- lanthanum borate [Pnma], at 3 GPa: DFT (PBEsol) a-axis lattice constant 5.706 Å, b lattice parameter 5.056 Å, c lattice constant 8.179 Å, density 5.566 g cm⁻³, mean nearest-neighbour distance 1.581 Å, smallest first-neighbour distance of boron 1.371 Å [experiment: LaBO3 (Pnma): a = 5.874, b = 5.109, c = 8.258 Å (296 K, diffraction, on the paper's own axes); LaBO3 (high-temperature monoclinic, P21/m) at ambient pressure: density = 5.12 g/cm³ (X-ray density)]
- GaAlAs2 [P3m1]: DFT (PBEsol) (remark: without LO-TO splitting) highest Γ-point phonon frequency 354 cm^-1
- SiSeH2 [P4/mmm]: PET-OMAD-S (machine-learned potential) (remark: without LO-TO splitting) highest Γ-point phonon frequency 1441 cm^-1
- Ba2ZrHfO6 [Fm-3m]: DFT (PBEsol) atomic volume 14.5 A^3/atom
- EuH2 [Fm-3m]: DFT (PBEsol) density 6.241 g cm⁻³, mean nearest-neighbour distance 2.370 Å, a-axis lattice constant 5.472 Å, d_min(Eu–any atom) 2.370 Å
- Ruddlesden-Popper strontium orthostannate [I4/mmm], -1.2% biaxial strain in the (100) plane: DFT (PBEsol) (remark: without LO-TO splitting) highest Γ-point phonon frequency 746 cm^-1
- LiMn3Co4O12 [Im-3]: PBE+U atomic volume 9.6 A^3/atom
- Ag2YPS4 [C2/m]: PET-OMAD-S (machine-learned potential) bulk modulus B_0 77 GPa
- TaVSe5 [Pm]: HSE06 hybrid DFT calculated lowest direct bandgap 0.895 eV
- Ba3Ti2SnO9 [Pmm2], +4.5% uniaxial strain along [010]: DFT (PBEsol) a-axis lattice constant 3.981 Å, b lattice parameter 12.55 Å, c lattice constant 4.028 Å, density 6.357 g cm⁻³, mean nearest-neighbour distance 2.125 Å, smallest first-neighbour distance of tin 1.990 Å
- InGa5NSb5 [Pmm2]: LAK density of electronic states g(E) within roughly 0.4 eV on either side of the Fermi level 0.111 states/eV per atom
- ScYN2 [P4/mmm]: DFT-LDA minimum optical phonon frequency ω_min at the Γ point (imaginary modes negative) -137.6 cm^-1